Computed values

Compound & Space group & Case & experiment & Functional & Remark & Volume [Å³/atom] \\
\hline
Zn$_2$Al & Cmmm & - & - & r2SCAN & - & 15.0 \\
CoTlSi & P21/m & - & - & PBEsol & - & 16.2 \\
A15 V3Ge & Pm-3n & -1% uniaxial strain along [001] & unstrained V3Ge (Pm-3n): volume 13.69 Å³/atom (diffraction) & rVV10 & - & 13.6 \\
InB$_4$N$_4$P & R3m & - & - & r2SCAN & - & 8.7 \\
LuAuO2 & P63/mmc & - & - & MACE-MPA-0 (machine-learned potential) & - & 15.8 \\
WZrMo$_2$S$_8$ & P-6m2 & - & - & rVV10 & - & 19.5 \\
Hf$_3$TaN & Pm-3m & - & - & PBEsol & - & 17.1 \\
La$_2$AuNi$_2$ & Immm & - & - & PET-OMat-S (machine-learned potential) & - & 21.3 \\
ferroelectric lithium metatantalate & R3c & under an applied pressure of 10 GPa & LiTaO3 (R3c) at ambient pressure: volume 10.56 Å³/atom (diffraction) & PBEsol & - & 9.8 \\
ScTaMo$_4$ & F-43m & - & - & HSE06 & - & 17.2 \\
Ti$_3$Al$_5$ & Pmm2 & - & - & PET-MAD-S 1.6 (machine-learned potential) & - & 16.3 \\
monoclinic bismuth trioxide & - & under an applied pressure of 10 GPa & Bi2O3 (P21/c) at ambient pressure: volume 16.51 Å³/atom (diffraction) & PET-OMat-S (machine-learned potential) & - & 15.1 \\
Ta$_4$Ge$_3$Sn & Pm & - & - & optB88-vdW & - & 19.4 \\
Rb3SbTe3 & R3m & - & - & B3PW91 & - & 45.8 \\
CsNaHgSe$_2$ & I-4m2 & - & - & MS1 & - & 31.5 \\
WRu$_2$Ge & P4/mmm & - & - & optB86b-vdW & - & 14.2 \\
Ga2AlP2As & P-3m1 & - & - & GFN1-xTB (tight binding) & - & 18.3 \\
B1-molybdenum mononitride & Fm-3m & - & MoN (P63mc): volume 10.01 Å³/atom (diffraction) & SCAN+rVV10 & - & 10.0 \\
RbScO2 & P63/mmc & at 3 GPa & RbScO2 (P63/mmc) at ambient pressure: volume 14.63 Å³/atom (diffraction) & LDA & - & 13.5 \\
InSe (indium(II) selenide) & I4/mmm & - & - & GAM & - & 35.9 \\
Ti$_{10}$PbSi & C2/m & - & - & SevenNet-0 (machine-learned potential) & doubtful: it relaxed to a cell whose proportions differ from the given one's by over 8% & 17.2 \\
Ga$_7$Al & P-6m2 & - & - & PBEsol & - & 17.6 \\
BaB$_2$HfO$_6$ & R-3 & [11-20] axis strained uniaxially by +1% & unstrained BaB2HfO6 (R3c): volume 13.00 Å³/atom (295 K, diffraction) & HSE06 & - & 13.1 \\
Rb$_2$Mg$_2$PSb & P4mm & - & - & PET-MAD-S 1.6 (machine-learned potential) & - & 30.2 \\
AgCu$_8$ & I4/mmm & - & - & PET-OMAD-S (machine-learned potential) & - & 12.0 \\
gamma-H4NBr & P4/nmm & - & volume 11.70 Å³/atom (diffraction) & PBEsol+D3 & - & 9.9 \\
Zn$_2$SnSe$_4$ & I-4 & - & - & LDA & - & 24.0 \\
CsNaO & P4/nmm & - & - & r2SCAN & - & 21.5 \\
Mg$_2$CdZn$_3$O$_6$ & P3m1 & - & - & MACE-MPA-0 (machine-learned potential) & - & 10.5 \\
HgZn$_3$S$_3$Se & R3m & - & - & Stillinger-Weber (force field) & - & 21.9 \\
kesterite Cu2ZnSnSe4 & I-4 & at 6 GPa & Cu2ZnSnSe4 (I-42m) at ambient pressure: volume 22.93 Å³/atom (diffraction) & r²SCAN+rVV10 & - & 21.1 \\
MnIrRhSn & Pmmm & - & - & r2SCAN & not the ground state & 15.5 \\